Pb7Co2Er (space group I4/mmm) / PBE / formation enthalpy 0.1 eV/atom
PbBeSTe (space group R3m) / LDA (remark: doubtful: it includes the strain energy of another functional's geometry) / formation enthalpy -0.5 eV/atom
AlSrGe (space group P-6m2) / PET-OMat-S (machine-learned potential) / formation enthalpy -0.5 eV/atom
SnPtS4 (space group P3m1) / PET-OMat-S+D3(BJ) (machine-learned potential) / formation enthalpy -0.5 eV/atom
Ni3Co7Er4Li4 (space group R-3m) / PBE / formation enthalpy -0.1 eV/atom
NiCa2B2O6 (space group P21/c) / PBE+U / formation enthalpy -2.9 eV/atom
Nb3ZrSi4 (space group Pmm2) / MS2 (remark: doubtful: it includes the strain energy of another functional's geometry) / formation enthalpy -0.3 eV/atom
SnGe2Se3 (space group I4/mmm) / PBEsol / formation enthalpy -0.3 eV/atom
SnTaBa2O6 (space group P4/mmm) / LAK (remark: doubtful: it includes the strain energy of another functional's geometry) / formation enthalpy -2.9 eV/atom
Cu3Se2 (space group P4mm) / r2SCAN / formation enthalpy -0.1 eV/atom; vs experiment: Cu3Se2 (P-421m): formation enthalpy = -0.1961 eV/atom (powder, 298.15 K, EMF)
VTi2CN2 (space group C2), C2-ordered / PET-MAD-S 1.6 (machine-learned potential) / formation enthalpy -1.5 eV/atom
Ti2W2Si3Ge (space group Pm) / r2SCAN (remark: doubtful: it includes the strain energy of another functional's geometry) / formation enthalpy -0.2 eV/atom
AlGa2C2 (space group I4/mmm) / PBEsol / formation enthalpy 0.8 eV/atom
InAl5As6 (space group P3m1) / MACE-MPA-0+D3(BJ) (machine-learned potential) / formation enthalpy -0.4 eV/atom
Bi3Sb3Te4Se2 (space group P3m1) / MACE-MPA-0 (machine-learned potential) (remark: doubtful: it includes the strain energy of another functional's geometry) / formation enthalpy -0.2 eV/atom
Ga2AlYN4 (space group Cm) / PBE / formation enthalpy -0.6 eV/atom
AlInO3 (space group I4/mcm) / PBE / formation enthalpy -2.1 eV/atom
gallium(III) nitride (space group P-6m2) / PET-OMAD-S (machine-learned potential) / formation enthalpy 0.3 eV/atom; vs experiment: GaN (P63mc): formation enthalpy = -37.7 kcal/mol, or -0.817 eV/atom (standard heat of formation extracted from N2 equilibrium pressure curve, equilibrium N2 pressure)
Sn3Sr2BaO9 (space group P4/mmm) / optB88-vdW / formation enthalpy -2.5 eV/atom
W2Nb2SSe7 (space group P3m1) / r2SCAN+D3(BJ) / formation enthalpy -0.8 eV/atom
Hf2GeSiO8 (space group I-4) / PW91 (remark: doubtful: it includes the strain energy of another functional's geometry) / formation enthalpy -2.8 eV/atom
bismuth scandate (space group P4mm) / PBEsol / formation enthalpy -2.3 eV/atom
antiperovskite Ca3GeN / MS2 / formation enthalpy -0.7 eV/atom
HgMn2Ge (space group Pmmm) / PET-OMat-S (machine-learned potential) / formation enthalpy 0.2 eV/atom